Compound  Space group  System  expt.  Functional  Remark  Result
hexagonal ScHfPd4Ga2  P-6m2  neutral Ga vacancy, 32-atom cell  -  PBEsol  -  density of states within about 0.4 eV of the Fermi energy 0.538 states/eV per atom
tetragonal Ag8Ga  I4/mmm  neutral Ga antisite on the Ag site (next to 10 Ag and 2 Ga), 27-atom cell, Ga-rich  -  r²SCAN-L  doubtful: it includes the strain energy of another functional's geometry  formation enthalpy 0.05 eV
tetragonal PdIn4  P4/nbm  (101)-oriented surface, 8.5 Å film  -  r2SCAN  doubtful: it includes the strain energy of another functional's geometry  surface energy per unit area 0.63 J/m^2
orthorhombic Ca2TiPd3Sb4  C222  P atom occupying a Sb lattice site (site 1 of 3), 1 in 12  -  PBEsol  doubtful  net μ_spin per cell 0.057 μB; largest single-site spin moment (m_max) 0.017 μB
tetragonal CoPt2Ni  I4/mmm  (100)-oriented surface, 7.5 Å film  -  PBEsol+DMFT  -  largest paramagnetic-state d-shell local moment at long times 1.880 μB; maximum instantaneous local moment of a d shell 2.015 μB
orthorhombic ordered Ta0.5Nb0.5CuAl  Amm2  -  -  HLE17  -  density of states within about 0.4 eV of the Fermi energy 0.734 states/eV per atom
trigonal Nb2CuCS2  P3m1  neutral Cu antisite on the S site (6-fold site), 24-atom cell, from the pure elements  -  TM  doubtful: it includes the strain energy of another functional's geometry  formation enthalpy 3.06 eV
Sr6Pt2Pd  P-31m  -  -  PBEsol  -  elastic stiffness constant C33 45.11 GPa; elastic stiffness constant C44 14.70 GPa; νH 0.313; longitudinal acoustic velocity (polycrystalline average) 2.988 km/s; polycrystalline transverse sound velocity 1.559 km/s; θD from elastic constants 156.9 K
trirutile magnesium tantalate  -  Sn atom occupying a Mg lattice site, 1 in 4  undoped MgTa2O6 (P42/mnm): band gap 4.28 eV (absorption edge in optical transmission)  PBEsol  -  computed maximum gap around the Fermi energy 1.576 eV; computed gap between the highest occupied and lowest unoccupied levels 0.416 eV
Ge2Bi3SbTe8  P1  neutral Te-on-Bi antisite (site 1 of 3), 28-atom cell, from the pure elements  -  LDA  -  formation enthalpy 1.05 eV
Y6AlTe2  P-62m  (10-10) surface, 21.3 Å film  -  r²SCAN+SOC  -  density of states within about 0.2 eV of the Fermi energy 1.156 states/eV per atom
rhombohedral CdSn3Se4  R-3m  (10-10)-oriented surface, 4.8 Å film  -  PBEsol  -  computed lowest direct band-gap energy E_dir 0.581 eV
tetragonal Co2AgS4  I41/amd  Pb atom occupying an Ag lattice site, 1 in 4  -  PBEsol  -  lattice parameter a 6.850 angstrom; c 9.706 angstrom; mean dopant–neighbour distance over the 4 closest atoms 2.540 angstrom; ΔV/V (per-atom volumes) 3.183 %
orthorhombic Zr2CSi  Pmn21  (100)-oriented surface, 9.6 Å film  -  TM  -  density of states within about 0.2 eV of the Fermi energy 0.355 states/eV per atom
ZrW4Mo5  P4/mmm  (101) surface, 9.3 Å film  -  MACE-MPA-0 (machine-learned potential)  -  surface energy per unit area 3.30 J/m^2
Ca4Pd3PtIn2  P1  -  -  PET-OMAD-S (machine-learned potential)  -  cell volume per atom 22.3 Å³/atom
orthorhombic BaCaMnTe3  Cmcm  As atom occupying a Te lattice site (6-fold site), 1 in 18  -  HISS  not the ground state  computed maximum gap around the Fermi energy 1.895 eV; net μ_spin per cell 29 μB; largest single-site spin moment (m_max) 4.605 μB
Cs2PbSn2Te4  C2/m  -  -  PBEsol+D3  -  electron band mass 0.25 mₑ
Cd2ZnTe3  C2  -  -  bond-order (force field)  -  lowest optical phonon frequency at Γ (imaginary shown as negative) 58.82 cm-1
Sr6Rh2Ag  P-31m  (11-20) surface, 14.7 Å film  -  PBEsol  -  density of states within about 0.2 eV of the Fermi energy 0.727 states/eV per atom
tetragonal ordered LaZn2Sn0.5Ge1.5  P-4m2  neutral Ge vacancy (5-fold site), 30-atom cell  -  AM05  -  density of states within about 0.4 eV of the Fermi energy 0.312 states/eV per atom
monoclinic MgMnBi2S4Br2  C2/m  (010)-oriented surface, 7.8 Å film  -  r²SCAN+rVV10  not the ground state  largest single-site spin moment (m_max) 4.465 μB
AgHg2AlS4  I-42m  Sb substituting for Hg, 1 in 8  -  HSE06  -  computed maximum gap around the Fermi energy 1.316 eV; computed gap between the highest occupied and lowest unoccupied levels 0.000 eV
orthorhombic tin monosulfide  Cmc21  two-dimensional structure, 5 layers  SnS (Pnma): ionisation energy 4.71 eV (single crystal, 300 K, XPS)  LDA  -  valence band maximum below the vacuum level 4.81 eV